Relaxed structures from a DFT study of La on Bi's site in SrBi2Ta2O9 (Cmc21)

They can include metastable forms and reference structures, such as a clean host or a free molecule. Learned potentials proposed many of the starting structures, and made any amorphous part.

A periodic cell (Bi15LaO72Sr8Ta16, charge +4), relaxed in HSE06 with forces of up to 0.26 eV/Å left:
112
Lattice="0 0 -11.1166 0 11.1055 -5.5583 12.5713 -2.7764 0" pbc="T T T"
O 10.493 8.365 -15.475
O 1.731 8.382 -15.385
O 6.317 8.384 -15.079
O 8.684 4.562 -14.208
O 0.022 6.702 -14.061
O 3.957 7.273 -14.07
Ta 10.518 4.172 -14.003
Sr 12.568 6.945 -13.979
Ta 2.105 6.953 -13.971
Bi 5.023 4.257 -13.764
Bi 7.585 6.808 -13.584
Bi 5.051 9.467 -13.431
O 10.487 2.724 -12.691
O 2.144 5.474 -12.729
O 10.453 8.287 -12.695
O 1.871 2.732 -12.591
O 10.866 5.517 -12.639
O 1.706 8.285 -12.605
O 6.401 5.373 -12.501
O 6.345 8.18 -12.307
O 5.549 2.719 -12.062
O 8.624 0.983 -11.295
O 4.096 4.281 -11.29
O 0.065 4.389 -11.309
O 8.65 6.457 -11.305
O 12.527 7.172 -11.292
O 3.954 9.36 -11.288
Sr 0.024 1.365 -11.205
Ta 10.428 1.367 -11.217
Ta 1.949 4.179 -11.221
Sr 12.55 4.18 -11.205
Ta 10.558 6.95 -11.211
Ta 2.122 9.687 -11.21
O 5.083 3.386 -10.892
La 4.505 0.845 -10.837
Bi 7.717 4.615 -10.791
Bi 5.003 7.058 -10.672
Bi 7.569 -1.203 -10.621
O 2.197 0.12 -9.999
O 2.055 5.65 -9.96
O 10.915 0.042 -9.867
O 1.826 2.839 -9.86
O 10.547 2.818 -9.927
O 10.895 5.585 -9.853
O 10.44 8.384 -9.9
O 1.684 8.386 -9.84
O 6.354 5.682 -9.603
O 6.287 8.419 -9.556
O 6.265 0.062 -9.532
O 8.673 -0.991 -8.564
O 3.952 1.647 -8.582
O 8.661 4.55 -8.624
O 3.946 7.296 -8.618
Ta 10.532 -1.376 -8.452
O 0.027 1.154 -8.55
O 0.027 6.728 -8.471
Ta 2.08 6.932 -8.46
Ta 2.117 1.389 -8.392
Sr 0 4.181 -8.416
Ta 10.498 4.176 -8.439
Sr 0.009 9.725 -8.427
Bi 5.021 9.451 -8.011
Bi 7.585 1.103 -7.854
Bi 7.512 6.738 -7.89
Bi 4.934 3.982 -7.68
O 2.069 -0.093 -7.162
O 2.142 5.481 -7.181
O 10.916 -0.034 -7.082
O 1.739 2.731 -7.06
O 10.49 2.726 -7.146
O 10.875 5.529 -7.074
O 1.774 8.293 -7.06
O 10.474 8.285 -7.131
O 6.292 2.626 -6.826
O 6.226 8.184 -6.788
O 6.361 -0.218 -6.743
O 6.249 5.442 -6.735
O 8.652 0.992 -5.828
O 3.959 3.842 -5.785
O 0.043 4.402 -5.756
Ta 10.486 1.361 -5.67
Sr 12.562 4.151 -5.655
O 8.635 6.518 -5.718
Ta 10.466 6.912 -5.655
O 3.967 9.54 -5.712
Ta 2.034 9.659 -5.666
O 0.044 9.967 -5.742
Sr 0.021 1.381 -5.649
Ta 2.042 4.182 -5.643
Bi 7.544 -1.337 -5.219
Bi 5.032 7.16 -5.163
Bi 5.079 1.506 -5.054
Bi 7.617 4.33 -5.12
O 2.029 0.058 -4.386
O 10.514 2.796 -4.367
O 2.111 5.628 -4.384
O 10.895 0.025 -4.307
O 1.722 2.836 -4.277
O 10.93 5.582 -4.31
O 6.372 0.061 -4.02
O 6.293 5.668 -4.024
O 6.257 2.941 -3.919
O 3.965 1.649 -3.081
Ta 10.545 -1.376 -2.858
O 8.673 -0.889 -2.891
O 0 1.188 -2.906
Ta 2.129 1.386 -2.903
Sr 12.563 1.405 -2.894
Bi 7.634 0.942 -2.411
O 2.166 -0.023 -1.584
O 10.911 -0.004 -1.499
O 6.253 -0.142 -1.246

A periodic cell (Bi15LaO72Sr8Ta16, charge +3, net moment 1 μB), relaxed in HSE06 with forces of up to 0.25 eV/Å left:
112
Lattice="0 0 -11.1166 0 11.1055 -5.5583 12.5713 -2.7764 0" pbc="T T T"
O 10.457 8.398 -15.498
O 1.755 8.404 -15.389
O 6.279 8.374 -15.063
O 8.654 4.578 -14.188
O 12.562 3.954 -14.088
Ta 10.497 4.184 -14.003
Ta 2.088 6.963 -13.967
Sr 12.562 6.952 -13.979
O 3.944 7.245 -14.04
Bi 4.97 4.203 -13.553
Bi 7.54 6.829 -13.567
Bi 5.013 9.479 -13.452
O 10.441 2.718 -12.733
O 2.066 5.48 -12.747
O 10.482 8.283 -12.733
O 1.616 2.725 -12.639
O 10.844 5.516 -12.629
O 1.688 8.299 -12.614
O 6.386 5.379 -12.4
O 6.298 8.179 -12.309
O 6.083 2.569 -12.088
O 3.856 3.71 -11.468
O 8.675 0.905 -11.367
O 12.544 1.656 -11.304
O 8.635 6.644 -11.331
O 12.547 7.2 -11.279
O 3.947 9.335 -11.308
Sr 12.567 -1.397 -11.19
Ta 10.5 1.395 -11.215
Ta 2.065 4.14 -11.237
Sr 12.561 4.172 -11.208
Ta 10.559 6.99 -11.222
Ta 2.131 9.719 -11.218
La 4.479 1.007 -10.895
O 6.228 2.835 -10.829
Bi 7.884 4.704 -10.753
Bi 5.048 7.05 -10.659
Bi 7.514 -1.189 -10.643
O 2.194 0.153 -10.024
O 2.11 5.633 -9.972
O 1.671 2.839 -9.851
O 10.456 2.846 -9.934
O 10.838 5.6 -9.872
O 10.43 8.416 -9.942
O 10.893 0.048 -9.85
O 1.698 8.399 -9.848
O 6.4 5.662 -9.594
O 6.283 8.421 -9.557
O 6.204 0.049 -9.541
O 3.912 1.752 -8.653
O 3.952 7.288 -8.59
Ta 10.507 -1.352 -8.451
O 8.647 -0.969 -8.513
O 0.012 1.135 -8.538
O 8.658 4.584 -8.538
O 0.013 6.748 -8.535
Ta 2.092 6.942 -8.485
Ta 2.08 1.421 -8.419
Sr 0.001 4.201 -8.445
Ta 10.506 4.19 -8.424
Sr 0.009 9.722 -8.431
Bi 5.017 9.46 -7.967
Bi 7.53 1.085 -7.876
Bi 7.525 6.727 -7.837
Bi 4.933 3.975 -7.691
O 2.098 -0.079 -7.187
O 10.517 2.73 -7.164
O 2.09 5.498 -7.195
O 10.489 8.265 -7.161
O 10.919 -0.028 -7.08
O 1.718 2.745 -7.066
O 10.899 5.532 -7.066
O 1.764 8.299 -7.068
O 6.225 2.593 -6.769
O 6.211 8.18 -6.751
O 6.309 -0.212 -6.746
O 6.229 5.447 -6.705
O 8.643 1.009 -5.867
O 3.934 3.886 -5.818
O 3.953 9.631 -5.77
Sr 0.017 1.404 -5.655
Ta 10.474 1.376 -5.673
Ta 2.024 4.204 -5.653
O 0.026 4.412 -5.742
O 8.633 6.53 -5.734
Ta 10.464 6.931 -5.65
Ta 2.036 9.682 -5.675
O 0.03 9.971 -5.712
Sr 12.565 4.169 -5.645
Bi 7.526 -1.329 -5.215
Bi 5.029 7.094 -5.135
Bi 5.068 1.527 -4.993
Bi 7.563 4.304 -5.047
O 2.113 0.09 -4.4
O 10.471 2.835 -4.398
O 2.093 5.653 -4.397
O 10.865 0.057 -4.306
O 1.74 2.847 -4.292
O 10.901 5.605 -4.304
O 6.366 0.076 -4.024
O 6.255 5.67 -3.981
O 6.219 2.948 -3.871
O 12.549 -1.629 -3.015
Ta 10.557 -1.378 -2.867
O 8.658 -0.949 -2.925
Ta 2.092 1.421 -2.888
Sr 12.553 1.428 -2.865
O 3.947 1.745 -2.868
Bi 7.723 0.913 -2.388
O 2.075 -0.017 -1.607
O 10.915 -0.034 -1.523
O 6.288 -0.168 -1.256

A periodic cell (Bi15LaO72Sr8Ta16, charge +2), relaxed in HSE06 with forces of up to 0.10 eV/Å left:
112
Lattice="0 0 -11.1166 0 11.1055 -5.5583 12.5713 -2.7764 0" pbc="T T T"
O 10.454 8.398 -15.495
O 1.752 8.416 -15.388
O 6.271 8.389 -15.067
O 8.651 4.565 -14.16
O 12.562 3.95 -14.096
O 3.937 7.276 -14.056
Ta 10.5 4.185 -14.002
Sr 12.559 6.948 -13.975
Ta 2.096 6.967 -13.976
Bi 7.531 6.816 -13.53
Bi 5.011 9.499 -13.456
Bi 4.969 4.039 -13.399
O 2.073 5.478 -12.754
O 10.453 2.717 -12.732
O 10.505 8.29 -12.728
O 1.602 2.722 -12.639
O 10.857 5.517 -12.63
O 1.684 8.291 -12.616
O 6.356 5.417 -12.346
O 6.286 8.196 -12.311
O 6.208 2.608 -12.218
O 3.827 3.674 -11.451
O 8.681 0.911 -11.377
O 8.643 6.647 -11.352
O 12.552 1.665 -11.309
O 12.559 7.196 -11.281
O 3.933 9.332 -11.313
Sr 12.561 -1.404 -11.197
Ta 10.495 1.39 -11.219
Ta 2.029 4.155 -11.232
Sr 12.558 4.188 -11.201
Ta 10.518 6.974 -11.223
Ta 2.114 9.723 -11.221
La 4.578 1.157 -10.92
O 6.297 2.817 -10.799
Bi 7.771 4.586 -10.769
Bi 5.062 7.068 -10.671
Bi 7.498 -1.211 -10.648
O 2.201 0.172 -10.04
O 2.111 5.641 -9.977
O 10.9 0.049 -9.853
O 10.466 2.838 -9.935
O 10.835 5.603 -9.863
O 10.436 8.411 -9.938
O 1.656 2.853 -9.847
O 1.698 8.403 -9.844
O 6.376 5.644 -9.573
O 6.212 0.04 -9.513
O 6.302 8.406 -9.548
O 0.02 1.128 -8.55
O 3.911 1.792 -8.639
O 3.944 7.294 -8.575
Ta 10.51 -1.355 -8.453
O 8.656 -0.973 -8.505
O 8.642 4.534 -8.519
O 0.012 6.745 -8.537
Ta 2.089 6.958 -8.474
Ta 2.082 1.424 -8.429
Sr 12.568 1.433 -8.435
Ta 10.487 4.19 -8.431
Sr 0 9.726 -8.431
Bi 7.536 1.081 -7.895
Bi 7.523 6.706 -7.858
Bi 5.021 9.453 -7.947
Bi 4.93 3.982 -7.717
O 2.107 -0.081 -7.204
O 10.525 2.728 -7.163
O 2.083 5.492 -7.204
O 10.495 8.276 -7.16
O 10.925 -0.027 -7.083
O 1.704 2.741 -7.065
O 10.891 5.532 -7.072
O 1.755 8.295 -7.059
O 6.219 2.586 -6.799
O 6.306 -0.185 -6.728
O 6.232 5.436 -6.713
O 6.231 8.175 -6.747
O 8.648 1.006 -5.864
O 3.927 3.883 -5.845
O 3.953 9.615 -5.799
Sr 0.007 1.394 -5.654
Ta 10.474 1.38 -5.677
Ta 2.029 4.203 -5.659
O 0.027 4.419 -5.734
O 8.642 6.539 -5.744
Ta 10.466 6.934 -5.654
Ta 2.059 9.706 -5.671
O 0.023 9.969 -5.706
Sr 12.568 4.182 -5.648
Bi 7.536 -1.304 -5.163
Bi 5.045 7.064 -5.114
Bi 5.09 1.518 -5.032
Bi 7.555 4.308 -5.031
O 2.119 0.102 -4.414
O 10.468 2.834 -4.394
O 2.098 5.661 -4.41
O 10.87 0.056 -4.31
O 1.753 2.851 -4.29
O 10.891 5.602 -4.301
O 6.347 0.071 -4.006
O 6.289 5.681 -3.986
O 6.25 2.897 -3.901
O 12.55 -1.627 -3.026
Ta 10.53 -1.368 -2.872
O 8.658 -0.947 -2.938
Ta 2.075 1.417 -2.888
Sr 12.555 1.425 -2.878
O 3.932 1.735 -2.818
Bi 7.68 0.997 -2.347
O 2.041 -0.039 -1.628
O 10.923 -0.032 -1.525
O 6.284 -0.164 -1.234

A periodic cell (Bi15LaO72Sr8Ta16), relaxed in HSE06:
112
Lattice="0 0 -11.1166 0 11.1055 -5.5583 12.5713 -2.7764 0" pbc="T T T"
O 10.481 8.386 -15.517
O 1.708 8.404 -15.406
O 6.272 8.435 -15.117
O 8.651 4.545 -14.134
O 0.001 6.705 -14.101
O 3.928 7.297 -14.131
Ta 10.489 4.176 -14.014
Sr 12.559 6.939 -13.985
Ta 2.09 6.955 -14.012
Bi 5.031 3.991 -13.498
Bi 5.043 9.526 -13.472
Bi 7.55 6.734 -13.443
O 2.093 5.476 -12.752
O 10.475 2.71 -12.737
O 10.498 8.264 -12.74
O 1.652 2.72 -12.635
O 10.885 5.505 -12.641
O 1.691 8.271 -12.632
O 6.244 2.662 -12.366
O 6.294 5.417 -12.327
O 6.277 8.196 -12.34
O 3.888 3.702 -11.378
O 8.656 6.581 -11.358
O 8.637 1.022 -11.324
O -0.001 4.416 -11.313
O 3.922 9.335 -11.341
O 0.008 9.961 -11.315
Sr 12.565 -1.393 -11.222
Ta 10.476 1.381 -11.231
Ta 2.061 4.157 -11.24
Sr -0.001 6.938 -11.218
Ta 10.486 6.933 -11.231
Ta 2.088 9.709 -11.235
La 4.843 1.453 -10.801
Bi 7.525 -1.212 -10.662
Bi 7.502 4.293 -10.658
Bi 5.044 7.137 -10.704
O 2.222 0.14 -10.029
O 10.481 2.84 -9.951
O 2.115 5.624 -9.972
O 10.476 8.39 -9.953
O 10.889 0.042 -9.865
O 1.68 2.835 -9.856
O 10.896 5.596 -9.864
O 1.689 8.381 -9.857
O 6.299 5.69 -9.56
O 6.274 8.469 -9.57
O 6.272 0.055 -9.506
O 6.289 2.92 -9.5
O 8.656 -1.037 -8.576
O 0.019 1.121 -8.569
O 3.907 1.788 -8.555
O 8.665 4.561 -8.554
O 3.928 7.329 -8.571
Ta 10.491 -1.377 -8.458
Ta 10.497 4.185 -8.454
O 0.014 6.701 -8.541
Ta 2.09 6.956 -8.459
Ta 2.073 1.407 -8.443
Sr 12.567 1.41 -8.436
Sr 0.006 9.736 -8.442
Bi 5.048 3.96 -7.956
Bi 7.483 1.205 -7.947
Bi 7.545 6.741 -7.921
Bi 5.035 9.504 -7.935
O 2.097 -0.091 -7.214
O 10.49 2.716 -7.18
O 2.098 5.478 -7.194
O 10.489 8.262 -7.177
O 10.901 -0.051 -7.09
O 1.669 2.723 -7.072
O 10.916 5.513 -7.081
O 1.706 8.282 -7.072
O 6.28 -0.125 -6.76
O 6.239 2.617 -6.771
O 6.324 5.402 -6.791
O 6.262 8.186 -6.789
O 8.653 1.006 -5.801
O 12.569 1.631 -5.751
O 3.913 3.775 -5.768
O 8.661 6.553 -5.794
O 3.946 9.403 -5.792
Ta 10.483 1.379 -5.682
Ta 2.09 4.161 -5.678
Sr 0.009 6.926 -5.656
Ta 10.492 6.93 -5.677
Ta 2.091 9.714 -5.68
O 0.026 9.979 -5.732
Sr 12.562 -1.399 -5.648
Bi 7.549 -1.172 -5.129
Bi 5.031 1.582 -5.146
Bi 7.545 4.348 -5.142
Bi 5.045 7.112 -5.131
O 2.104 0.083 -4.419
O 10.475 2.832 -4.395
O 2.087 5.633 -4.413
O 10.878 0.037 -4.308
O 1.689 2.828 -4.296
O 10.892 5.591 -4.31
O 6.309 0.148 -3.993
O 6.26 2.913 -4.011
O 6.308 5.674 -4.013
O 12.567 -1.633 -2.984
O 8.644 -1.017 -3.005
Ta 10.481 -1.371 -2.894
Ta 2.076 1.412 -2.902
Sr 12.56 1.405 -2.89
O 3.92 1.772 -2.927
Bi 7.508 1.221 -2.339
O 2.101 -0.07 -1.644
O 10.876 -0.041 -1.52
O 6.243 -0.098 -1.196

A periodic cell (Bi15LaO72Sr8Ta16, charge +1, net moment 1 μB), relaxed in HSE06 with forces of up to 0.16 eV/Å left:
112
Lattice="0 0 -11.1166 0 11.1055 -5.5583 12.5713 -2.7764 0" pbc="T T T"
O 10.466 8.389 -15.505
O 1.725 8.423 -15.4
O 6.249 8.43 -15.114
O 8.645 4.521 -14.15
O 0.005 6.709 -14.125
O 3.935 7.301 -14.128
Ta 10.494 4.174 -14.024
Sr 12.546 6.936 -13.993
Ta 2.09 6.961 -14.013
Bi 5.014 3.959 -13.459
Bi 5.023 9.512 -13.459
Bi 7.526 6.747 -13.449
O 2.092 5.477 -12.77
O 10.481 2.724 -12.733
O 10.878 5.513 -12.655
O 10.516 8.285 -12.734
O 1.655 2.732 -12.649
O 1.696 8.276 -12.64
O 6.248 2.655 -12.318
O 6.294 5.411 -12.327
O 6.265 8.184 -12.338
O 3.88 3.695 -11.386
O 8.651 6.589 -11.359
O 8.635 1.03 -11.328
O 12.569 1.648 -11.316
O 3.923 9.327 -11.333
O 0.02 9.969 -11.33
Sr 12.553 -1.381 -11.242
Ta 10.474 1.391 -11.234
Ta 2.054 4.17 -11.24
Sr 12.567 4.172 -11.224
Ta 10.484 6.938 -11.239
Ta 2.085 9.724 -11.241
La 4.783 1.42 -10.807
Bi 7.475 -1.234 -10.687
Bi 7.473 4.326 -10.672
Bi 5.001 7.134 -10.7
O 2.334 0.186 -10.042
O 2.121 5.646 -9.987
O 10.882 0.039 -9.871
O 1.666 2.848 -9.87
O 10.481 2.839 -9.941
O 10.891 5.604 -9.876
O 1.686 8.401 -9.864
O 10.485 8.386 -9.949
O 6.251 5.671 -9.554
O 6.274 8.436 -9.569
O 6.253 0.052 -9.503
O 6.251 2.944 -9.472
O 0.052 1.11 -8.595
O 8.663 4.575 -8.558
O 0.009 6.731 -8.561
O 3.919 7.352 -8.57
Ta 10.481 -1.369 -8.467
O 8.651 -1.024 -8.526
Sr 12.555 1.437 -8.464
O 3.9 1.936 -8.524
Ta 10.491 4.201 -8.459
Ta 2.071 6.98 -8.468
Ta 2.043 1.424 -8.442
Sr 0.002 9.757 -8.447
Bi 7.526 1.121 -7.936
Bi 5.1 3.834 -7.873
Bi 7.511 6.725 -7.938
Bi 5.006 9.47 -7.921
O 2.135 -0.075 -7.229
O 10.514 2.735 -7.171
O 2.049 5.502 -7.218
O 10.528 8.285 -7.168
O 10.933 -0.035 -7.107
O 1.635 2.734 -7.079
O 10.921 5.539 -7.088
O 1.705 8.304 -7.074
O 6.28 5.354 -6.818
O 6.258 8.175 -6.777
O 6.283 -0.153 -6.734
O 6.282 2.547 -6.725
O 3.929 3.838 -5.986
O 8.667 0.982 -5.824
O 8.651 6.568 -5.814
O 3.946 9.397 -5.814
Ta 10.48 1.379 -5.694
Ta 2.049 4.19 -5.707
O 0.028 4.416 -5.73
Ta 10.473 6.938 -5.682
Sr 0.005 6.951 -5.667
Ta 2.085 9.73 -5.672
O 0.045 9.999 -5.69
Sr 12.562 -1.399 -5.644
Bi 7.558 -1.238 -5.109
Bi 5.087 1.483 -5.114
Bi 7.549 4.317 -5.084
Bi 5.014 7.096 -5.112
O 2.119 0.097 -4.428
O 10.471 2.824 -4.399
O 2.131 5.649 -4.44
O 10.882 0.041 -4.321
O 1.792 2.852 -4.317
O 10.878 5.592 -4.321
O 6.33 0.117 -3.992
O 6.257 2.889 -3.993
O 6.298 5.67 -4.018
O 8.647 -1.033 -3.005
O 0.011 1.179 -3.012
Ta 10.488 -1.362 -2.901
Ta 2.094 1.415 -2.901
Sr 12.569 1.402 -2.895
O 3.949 1.738 -2.868
Bi 7.517 1.216 -2.289
O 2.085 -0.062 -1.645
O 10.874 -0.023 -1.533
O 6.237 -0.116 -1.179

A periodic cell (Bi15LaO72Sr8Ta16, charge +4), relaxed in DD-RSH-CAM with forces of up to 0.25 eV/Å left:
112
Lattice="0 0 -11.1166 0 11.1055 -5.5583 12.5713 -2.7764 0" pbc="T T T"
O 10.519 8.349 -15.474
O 1.723 8.369 -15.416
O 6.302 8.398 -15.07
O 8.71 4.564 -14.218
O 0.018 6.716 -14.077
O 3.93 7.265 -14.096
Ta 10.539 4.17 -14.008
Sr 12.566 6.947 -13.994
Ta 2.084 6.957 -13.98
Bi 5.032 4.265 -13.722
Bi 7.575 6.812 -13.54
Bi 5.048 9.459 -13.383
O 10.518 2.738 -12.688
O 2.104 5.512 -12.707
O 10.876 5.525 -12.658
O 10.491 8.299 -12.692
O 1.843 2.76 -12.626
O 1.694 8.305 -12.635
O 6.431 5.347 -12.504
O 6.315 8.148 -12.308
O 5.495 2.724 -12.05
O 8.667 0.958 -11.318
O 4.063 4.273 -11.315
O 0.059 4.381 -11.314
O 8.672 6.45 -11.328
O 12.531 7.162 -11.299
O 3.924 9.37 -11.326
Sr 0.025 1.361 -11.218
Ta 10.459 1.364 -11.222
Ta 1.936 4.179 -11.229
Sr 12.553 4.177 -11.22
Ta 10.576 6.948 -11.219
Ta 2.099 9.692 -11.22
O 5.03 3.389 -10.9
La 4.516 0.825 -10.801
Bi 7.734 4.64 -10.755
Bi 7.581 -1.205 -10.555
Bi 5 7.076 -10.62
O 2.179 0.098 -9.99
O 10.926 0.033 -9.882
O 1.817 2.823 -9.892
O 10.566 2.805 -9.923
O 2.02 5.621 -9.933
O 10.903 5.58 -9.876
O 1.682 8.372 -9.868
O 10.472 8.371 -9.899
O 6.381 5.725 -9.61
O 6.239 8.47 -9.566
O 6.293 0.072 -9.523
O 8.699 -1.007 -8.587
O 0.026 1.163 -8.567
O 3.926 1.632 -8.592
O 8.692 4.567 -8.643
O 3.919 7.291 -8.625
Ta 10.555 -1.378 -8.459
O 0.02 6.749 -8.487
Ta 2.06 6.936 -8.466
Ta 2.101 1.392 -8.403
Sr 12.568 1.413 -8.428
Ta 10.517 4.178 -8.447
Sr 0.011 9.727 -8.444
Bi 5.014 9.435 -7.953
Bi 7.583 1.099 -7.809
Bi 7.522 6.721 -7.828
Bi 4.966 3.96 -7.643
O 2.093 5.518 -7.159
O 2.029 -0.062 -7.147
O 10.924 -0.03 -7.1
O 10.521 2.744 -7.141
O 1.731 2.752 -7.091
O 10.888 5.538 -7.093
O 1.762 8.316 -7.087
O 10.508 8.299 -7.13
O 6.271 2.575 -6.809
O 6.189 8.136 -6.791
O 6.393 -0.262 -6.737
O 6.287 5.399 -6.73
O 8.681 0.994 -5.842
O 3.937 3.863 -5.809
O 0.038 4.387 -5.764
Sr 0.025 1.381 -5.662
Ta 10.508 1.361 -5.678
Sr 12.562 4.145 -5.67
Ta 2.03 4.182 -5.654
O 8.661 6.513 -5.743
Ta 10.489 6.912 -5.663
O 3.942 9.557 -5.738
Ta 2.018 9.662 -5.676
O 0.038 9.96 -5.747
Bi 7.538 -1.321 -5.165
Bi 7.63 4.341 -5.064
Bi 5.037 7.158 -5.102
Bi 5.079 1.512 -4.986
O 2.006 0.037 -4.371
O 10.538 2.785 -4.365
O 2.074 5.6 -4.365
O 10.897 0.018 -4.325
O 1.718 2.822 -4.307
O 10.934 5.575 -4.329
O 6.41 0.102 -4.018
O 6.316 5.686 -4.008
O 6.227 2.978 -3.904
O 3.938 1.643 -3.079
O 12.57 -1.578 -2.927
Ta 10.563 -1.375 -2.865
O 8.691 -0.888 -2.9
Ta 2.107 1.39 -2.909
Sr 12.566 1.408 -2.91
Bi 7.659 0.909 -2.359
O 2.119 0.008 -1.571
O 10.924 0.002 -1.521
O 6.267 -0.169 -1.243

A periodic cell (Bi15LaO72Sr8Ta16, charge +2), relaxed in DD-RSH-CAM with forces of up to 0.10 eV/Å left:
112
Lattice="0 0 -11.1166 0 11.1055 -5.5583 12.5713 -2.7764 0" pbc="T T T"
O 10.485 8.38 -15.488
O 1.745 8.405 -15.419
O 6.252 8.407 -15.058
O 8.678 4.554 -14.174
O 12.565 3.963 -14.111
O 3.912 7.271 -14.084
Ta 10.522 4.187 -14.01
Ta 2.075 6.972 -13.986
Sr 12.558 6.957 -13.993
Bi 7.533 6.814 -13.486
Bi 4.971 4.038 -13.353
Bi 5.015 9.485 -13.401
O 10.491 2.743 -12.716
O 2.043 5.513 -12.732
O 10.871 5.53 -12.654
O 10.527 8.311 -12.715
O 1.675 8.311 -12.644
O 6.395 5.379 -12.356
O 6.252 8.145 -12.312
O 6.162 2.595 -12.208
O 3.806 3.679 -11.462
O 8.711 0.913 -11.386
O 8.665 6.623 -11.38
O 12.555 1.654 -11.319
O 12.554 7.185 -11.288
O 3.905 9.352 -11.345
Sr 12.567 -1.405 -11.214
Ta 10.52 1.391 -11.221
Ta 2.013 4.157 -11.238
Sr 12.561 4.188 -11.215
Ta 10.532 6.975 -11.228
Ta 2.09 9.727 -11.23
La 4.594 1.136 -10.887
O 6.267 2.846 -10.816
Bi 7.765 4.594 -10.758
Bi 7.505 -1.216 -10.574
Bi 5.056 7.07 -10.615
O 2.172 0.153 -10.022
O 2.076 5.616 -9.957
O 10.911 0.04 -9.873
O 1.646 2.841 -9.871
O 10.498 2.822 -9.923
O 10.843 5.591 -9.886
O 1.694 8.39 -9.871
O 10.453 8.391 -9.928
O 6.407 5.679 -9.589
O 6.259 8.448 -9.56
O 6.238 0.057 -9.508
O 3.879 1.766 -8.657
O 0.009 1.143 -8.562
O 3.921 7.292 -8.593
Ta 10.529 -1.356 -8.458
O 8.678 -0.979 -8.544
O 8.671 4.547 -8.527
O 0.014 6.765 -8.548
Ta 2.069 6.962 -8.479
Ta 2.061 1.429 -8.436
Sr 12.566 1.441 -8.448
Ta 10.502 4.197 -8.435
Sr 0.003 9.734 -8.449
Bi 5.021 9.441 -7.882
Bi 7.526 1.072 -7.845
Bi 7.524 6.68 -7.799
Bi 4.958 3.946 -7.688
O 2.057 -0.048 -7.184
O 10.556 2.752 -7.15
O 2.04 5.527 -7.182
O 10.927 -0.013 -7.105
O 1.689 2.761 -7.092
O 10.907 5.547 -7.093
O 1.752 8.322 -7.087
O 10.53 8.3 -7.15
O 6.185 2.527 -6.78
O 6.349 -0.249 -6.729
O 6.262 5.385 -6.71
O 6.194 8.128 -6.744
O 8.674 1.012 -5.874
O 3.905 3.897 -5.872
O 8.671 6.546 -5.772
O 3.933 9.654 -5.811
Sr 0.004 1.392 -5.669
Ta 10.493 1.381 -5.684
Ta 2.015 4.203 -5.669
O 0.023 4.404 -5.743
Ta 10.49 6.934 -5.662
Sr -0.001 6.954 -5.665
Ta 2.042 9.714 -5.679
O 0.023 9.961 -5.715
Bi 7.537 -1.292 -5.117
Bi 5.05 7.063 -5.052
Bi 5.081 1.52 -4.963
Bi 7.555 4.299 -4.981
O 2.082 0.077 -4.397
O 10.497 2.813 -4.382
O 2.062 5.631 -4.391
O 10.873 0.046 -4.332
O 1.743 2.838 -4.319
O 10.898 5.592 -4.323
O 6.383 0.106 -4.009
O 6.329 5.708 -3.983
O 6.217 2.933 -3.9
O 12.547 -1.609 -3.04
Ta 10.549 -1.366 -2.879
O 8.676 -0.931 -2.942
Ta 2.058 1.423 -2.896
Sr 12.555 1.431 -2.894
O 3.913 1.729 -2.854
Bi 7.697 0.965 -2.297
O 2.004 -0.004 -1.614
O 1.598 2.745 -1.551
O 10.93 -0.017 -1.547
O 6.308 -0.189 -1.222
